MACE-MPA-0 (machine-learned potential) gives Pt₃LaB in P6/mmm (+0.8% biaxial strain in the (0001) plane) a ΔE vs. the undeformed cell of 1.880 meV per atom and an average of the two in-plane principal stresses (tension taken as positive) of 2.136 GPa. MS2 gives Ru2PtAgAl in I4mm a mean density of states in a window of roughly ±0.2 eV centred on E_F of 1.058 states/eV per atom. DFT (PBEsol) gives Ni₃TaGeSi₃ in Pm a mean atomic volume of 13.2 Å³ per atom. HSE06@PBE gives NbTaO₅ in Pm a calculated band gap of 3.70 eV. WC predicts that cubic PbHfO3 in Pm-3m (at 3 GPa) has a harmonic mean of the directional hole effective masses of 0.450 m_0. MACE-MPA-0 (machine-learned potential) gives GaAl4As4Bi in R3m a mean atomic volume of 24.8 Å³ per atom. PET-OMat-S (machine-learned potential) gives SnPdSb₂ in R3m a C44 of 5.20 GPa, a Poisson's ratio (Hill) of 0.431, a longitudinal wave speed c_L in a polycrystal of 3.109 km s⁻¹, an aggregate shear-wave velocity V_S of 1.082 km s⁻¹ and a θ_D from elastic constants of 115.9 K. DFT-LDA predicts that a two-dimensional structure of ZrHfSe₂Te₂ has an E_vac − E_F of 5.06 eV. r2SCAN meta-GGA gives VW₂Ge₂Si₄ in C2/m a mean density of states in a window of roughly ±0.2 eV centred on E_F of 0.300 states/eV per atom. PET-OMat-S (machine-learned potential) predicts that La2NiO4 in I4/mmm has a mean atomic volume of 14.7 Å³ per atom. Experiment gives La2NiO4 (I4/mmm) a volume of 13.61 Å³/atom (diffraction). DFT (PBE) gives HfMoS₄ in Cmmm a mean atomic volume of 20.9 Å³ per atom. LAK predicts that TiSiN₂O in Cc (+1.2% biaxial strain in the (001) plane) has a calculated min. direct gap of 2.951 eV.